## BBe2F2KO3 (R-3c)
DFT-PBEsol results
unit-cell edge length a: 4.432 Å
lattice parameter c: 37.60 Å
volumetric mass density: 2.398 g/cc
mean distance to the closest neighbouring atom: 1.598 Å
shortest interatomic distance involving Be: 1.531 Å
observed: a = 4.422, c = 37.524 Å (298 K, diffraction); BBe2F2KO3 (R32): density 2.41 g/cm³ (single crystal)

## BaO6PbTi2 (Amm2), uniaxial strain ∥ [001]: +1.6%
MACE-MPA-0 (machine-learned potential) results
cell volume per atom: 13.5 Å³/atom

## MoN2V (P4/mmm)
DFT-PBEsol results
total magnetic moment per atom: 0.09 Bohr magnetons per atom

## GeSb2SeTe3, isolated sheet, uniaxially strained by -1% along a shortest lattice vector
DFT-PBE results
remark: doubtful
electron affinity: 5.12 eV

## ordered Si0.5Sn0.5 (Pm)
GFN1-xTB (tight binding) results
cell volume per atom: 26.0 Å³/atom

## CrLi2O4 (Cmcm)
DFT (r2SCAN) results
min. optical phonon freq. at Γ (imag. as negative): 97.55 1/cm

## ordered Hf0.5Zr0.5NbO4 (C222)
MACE-MPA-0 (machine-learned potential) results
shear modulus (VRH average): 32.29 GPa
modulus of elasticity (Hill average): 89.80 GPa
Poisson's ratio (Voigt–Reuss–Hill average): 0.390
isotropic aggregate VP: 5.556 km s⁻¹
isotropic aggregate VS: 2.356 km s⁻¹
Debye temperature from elastic constants: 330.0 K

## La2O6PbSn (P4/mmm)
MACE-MPA-0 (machine-learned potential) results
cell volume per atom: 15.6 Å³/atom

## CrB-type BNi
DFT-PBEsol results
remark: without LO-TO splitting
top zone-centre optical mode: 787 1/cm

## WMoS2Se2, sheet, +2.25% biaxial strain in its plane
DFT (LDA) results
computed lowest direct band-gap energy E_dir: 1.307 eV

## Zr10MnSnAs4 (I422)
DFT-PBE results
E_form: -0.71 eV per atom

## MoS4Ta (Pm), biaxial ε∥ = +1.2%, (001) plane
PBE+D3(BJ) results
DOS near EF (about ±0.2 eV): 0.433 states/eV per atom
strain energy per atom: 3.787 meV atom⁻¹
mean in-plane normal stress in the tension-positive convention: 3.042 GPa

## HfS4Sn (P2/m), biaxial ε∥ = +3%, (100) plane
r²SCAN+rVV10 results
cell volume per atom: 23.7 Å³/atom

## Ba2OPbSr (P4/mmm)
PET-MAD-S 1.6 (machine-learned potential) results
cell volume per atom: 31.2 Å³/atom

## ordered In0.5Ga0.5N (Cm), uniaxial strain ∥ [100]: +1.5%
DFT-PBE results
cell volume per atom: 13.9 Å³/atom

## Sr2NbPbO6 (P4/mmm)
DFT-PBEsol results
remark: doubtful: it includes the strain energy of another functional's geometry
E_form: -2.31 eV per atom

## hexagonal GeSb4Te7, ε_biax = -2.4% in the (0001) plane, all other strains zero
rVV10 results
remark: without LO-TO splitting
top zone-centre optical mode: 168 1/cm

## CaCdGe2Li4 (R-3m), ε_biax = +2% in the (0001) plane, all other strains zero
DFT-PBE results
DOS near EF (about ±0.2 eV): 0.255 states/eV per atom
strain energy per atom: 3.663 meV atom⁻¹
mean in-plane normal stress in the tension-positive convention: 1.618 GPa

## ordered GaTe0.5Se0.5 (R3m)
r²SCAN+D3(BJ) results
conduction-band effective mass: 0.15 m0

## AsFeMn (P4/nmm), uniaxial strain ∥ [110]: +3%
LAK results
DOS near EF (about ±0.4 eV): 0.710 states/eV per atom
maximum local spin moment: 3.802 Bohr magnetons
observed: unstrained AsFeMn (tetragonal, P4/nmm): ordered moment 3.6 μB (for Mn, 290 K)

## IrNi3Si8 (R-3m)
DFT-PBE results
E_form: -0.39 eV per atom

## InGaS2, sheet
PBE0@PBE results
remark: doubtful
electron affinity: 3.50 eV

## ordered Cd0.5Zn0.5S (P3m1), ε_biax = +2.4% in the (10-10) plane, all other strains zero
DFT-PBE results
conduction-band effective mass: 0.13 m0

## cubic BaTiO3 (Pm-3m), +0.75% shear strain between [001] and [110]
vdW-DF-cx results
conduction-band effective mass: 0.57 m0
observed: unstrained BaTiO3 (phase not stated): electron mass 10 m_e (smallest effective mass, slightly oxygen-deficient)

## CuInLi2 (Fm-3m)
DFT-PBEsol results
min. optical phonon freq. at Γ (imag. as negative): 89.97 1/cm

## ordered SnZr0.5Ti0.5O3 (Pmm2)
optB88-vdW results
remark: doubtful
conduction-band effective mass: 1.35 m0

## N2VW (P-3m1)
SevenNet-0 (machine-learned potential) results
bulk modulus K: 374 GPa

## CsNaTe (P4/nmm)
PBE0@PBE results
computed bandgap: 3.40 eV

## Cl3In2K (Immm)
DFT-PBEsol results
E_form: -1.17 eV per atom

## ordered HfS1.2Se0.8 (P3m1), biaxial ε∥ = -2%, (0001) plane
PBE+D3(BJ) results
strain energy per atom: 9.653 meV atom⁻¹
mean in-plane normal stress in the tension-positive convention: -3.155 GPa

## CN3Ti4 (Pm-3m)
DFT (r2SCAN) results
min. optical phonon freq. at Γ (imag. as negative): 277.8 1/cm

## C2SiZr (P63mc)
DFT-PBE results
cell volume per atom: 13.5 Å³/atom